According to r²SCAN, Ga3Fe2MnO9 in Cmcm, No. 63 has a largest local magnetic moment (spin contribution) of 3.950 μ_B. According to GGA-PBE, AlFeLa2O6 in P4/mmm, No. 123 (P = 6 GPa) (remark: doubtful) has a largest local magnetic moment (spin contribution) of 2.223 μ_B. According to PBE+U, spinel cadmium chromite in Fd-3m, No. 227 has a largest local magnetic moment (spin contribution) of 2.990 μ_B. According to GGA-PBEsol, CoLi2Cl4 in Cmmm, No. 65 has a largest local magnetic moment (spin contribution) of 2.463 μ_B. Measurements on it find an ordered moment of 2.1 μB (for Co, 1.5 K, zero-field neutron powder diffraction).